First-principles data

O3 Re1 (P6/mmm) | r²SCAN | lowest optical phonon frequency at Γ (imaginary shown as negative) -57.68 cm⁻¹
Ba1 Cs2 Pb2 Te4 (C2/m) | PET-OMat-S (machine-learned potential) | formation energy per atom -0.94 eV atom⁻¹
Al1 As1 S1 Si1 (P3m1) | mBEEF | calculated energy gap 1.61 eV
Se (C222_1), -1% strain applied along the [010] axis | QSGW | calculated energy gap 1.86 eV [observed: unstrained Se (gray, helical chains, P3121): band gap 1.84 eV]
Ge1 Se2 Sn1 (C2/m), -1% strain applied along the [0001] axis | r²SCAN | cell volume per atom 24.5 Å3/atom
Au1 Mo3 (Pm-3n) | HSE | VRH Poisson's ratio 0.406 | polycrystalline P-wave velocity 5.163 km s⁻¹ | polycrystalline transverse sound velocity 2.053 km s⁻¹ | elastic-constant Debye temperature T_D 277.0 K
Fe2 Ge1 Mo1 (Ama2) | PET-OMat-S (machine-learned potential) | cell volume per atom 13.2 Å3/atom
Cd1 Pb2 Sn1 Te4 (Imma), ordered Imma structure with 62% unlike-atom pairs | GGA-PBEsol | formation energy per atom -0.32 eV atom⁻¹
Ca2 Co2 N3 (C2/m), at 5 GPa | GGA-PBEsol | cell volume per atom 11.8 Å3/atom
K4Cu2AsSb (Amm2), -1% uniaxial strain along [100] | HSE | calculated direct band gap 1.937 eV | hole eff. mass (directional harmonic avg.) 1.428 m₀
Cd1 Cu1 Na1 S2 (P3m1), at 6 GPa | HSE | calculated energy gap 1.53 eV
Hg1 Mg2 S2 Se1 (P3m1) | r²SCAN | lowest optical phonon frequency at Γ (imaginary shown as negative) 31.61 cm⁻¹
hcp Pd (P6_3/mmc) | PET-OMat-S (machine-learned potential) | cell volume per atom 15.4 Å3/atom [observed: Pd (Fm-3m): volume 14.71 Å³/atom (diffraction)]
In1 Na4 S8 Sc1 Y2 (C2/m) | MACE-MPA-0 (machine-learned potential) | G_H 25.99 GPa | Hill Young's modulus E_H 65.10 GPa | VRH Poisson's ratio 0.252 | polycrystalline P-wave velocity 4.944 km s⁻¹ | polycrystalline transverse sound velocity 2.845 km s⁻¹ | elastic-constant Debye temperature T_D 334.8 K
Co1 Ge1 O3 (R32), ferromagnetically ordered | HSE | calculated energy gap 2.87 eV
Ba2 Ni1 P2 (I4/mmm) | HSE | magnetic moment per atom 0.40 μ_B/atom
Al3 B1 N6 Sc2 (R3) | LC-ωPBE | calculated direct band gap 9.971 eV
Ag1 Se3 Sn2 (C2/m), C2/m atomic arrangement | r²SCAN | mass per unit volume 6.595 g/cm^3 | avg. NN distance r_NN 2.873 angstrom | unit cell dimension a 7.100 angstrom | cell length b 12.36 angstrom | lattice constant c 7.084 angstrom | lattice angle β of the conventional cell 109.4 °
TlNaZn3O4 (Cm) | EV93 (remark: doubtful) | hole eff. mass (directional harmonic avg.) 1.694 m₀
HfPt2Se6 (C2/m) | r²SCAN+D3(BJ) | absorption edge at α = 10 μm⁻¹ 1.356 eV | power reflection coefficient at 589 nm 42.41 % | index of refraction at 589 nm 4.026 | index of refraction at 193 nm 2.124 | extinction coefficient κ (λ = 193 nm) 1.662
Ca1 Cu4 Sb2 (P4_2/mnm) | r²SCAN | cell volume per atom 18.1 Å3/atom
MgMnNi2N (P4/mmm) | GGA-PBEsol | cell volume per atom 10.9 Å3/atom
Ge1 Se2 (P3_121) | GGA-PBEsol | calculated direct band gap 1.083 eV [observed: Ge1 Se2 (P21/c): band gap 2.5 eV (crystalline)]
In1 N8 Sc1 Y6 (P2/m) | r²SCAN | mass per unit volume 5.964 g/cm^3 | avg. NN distance r_NN 2.391 angstrom | unit cell dimension a 5.928 angstrom | cell length b 3.416 angstrom | lattice constant c 11.24 angstrom | lattice angle β of the conventional cell 99.86 °